Calculated properties

PdHf2 (No. 139) by r2SCAN → heat of formation -0.51 eV per atom
HfTiNi2P2 (Pmn21), (120) surface by RPBE → RPBE ΔE_ads(*N) -0.39 eV
TlPbI3 (Cmcm) by r2SCAN+rVV10 → net magnetization 0.00 μB per atom
ZnSbO2Br (No. 99) by G0W0 from r2SCAN → calculated E_g^G₀W₀ 3.49 eV
LaIr2B3 (P6/mmm) by a learned potential, on a structure that the potential relaxed and DFT didn't → volume of the MLFF-optimized structure without DFT optimization 13.20 Å^3/atom, formation energy from a machine-learning potential on its own relaxed structure without DFT relaxation 0.060 eV per atom, MLIP energy above competing phases (MLIP-relaxed structure, no DFT relaxation) 736 meV per atom
Cu2DySi2 (No. 139) by r2SCAN (remark: 4f moments left out) → net magnetization 0.00 μB per atom
1T-TiS2 by vdW-DF-cx → sliding energy barrier 4.67 meV/Å²
Th2Ge (110) (No. 140) by PBE → surface energy per unit area 1.36 J/m²
Sn2Nb (No. 70) by r2SCAN+rVV10 → heat of formation -0.16 eV per atom
Ta2HgC (P63/mmc) by r2SCAN+rVV10 → mean atomic volume 15.2 Å^3/atom
ScPS4 (No. 2) by r2SCAN+rVV10 → D_calc 2.57 g/cm^3, formation energy with respect to competing phases -49 meV per atom, E_coh 4.44 eV per atom
ThNF (R-3m), (0001) surface by r2SCAN+rVV10 → surface energy per unit area 0.16 J/m²
ErNi2Si2 (P4/nmm) by r2SCAN → heat of formation -0.87 eV per atom
IrK3Cl6 (No. 163) by r2SCAN → mean atomic volume 31.4 Å^3/atom
WS2, doped with 10^19.5 cm⁻³ Nb, grown at 700 °C with anion share 0.8 by VASP (PBEsol) (remark: an upper limit) → log₁₀(compensating charge density/cm⁻³) 12
Nb3Rh2Bi2 (P4/mmm), (001) surface by r2SCAN+rVV10 → surface energy per unit area 0.16 J/m²
NaGe2N3 (Cc) by HSE06 → calculated direct gap E_g^dir 3.03 eV
LuYHg2 (Fm-3m) by r2SCAN → net magnetization 0.00 μB per atom
Ca3Al2Si6 (P-3m1) by r2SCAN → D_calc 2.44 g/cm^3, formation energy with respect to competing phases 32 meV per atom, E_coh 4.13 eV per atom, DOS at E_F 0.15 per eV per atom
Mg2TlRbF6 (No. 225) by r2SCAN → net magnetization 0.00 μB per atom
rhombohedral BiI3 (R-3) by r2SCAN+rVV10 → mean atomic volume 42.9 Å^3/atom [experiment: volume = 42.23 Å³/atom (diffraction)]
ZnRb2O2 (No. 72) by HSE06 → calculated band gap E_g 3.56 eV
SnMgI4 (No. 164) by r2SCAN+rVV10 → heat of formation -0.86 eV per atom
TiCs2I6 (No. 225) by r2SCAN+rVV10 → mean atomic volume 41.4 Å^3/atom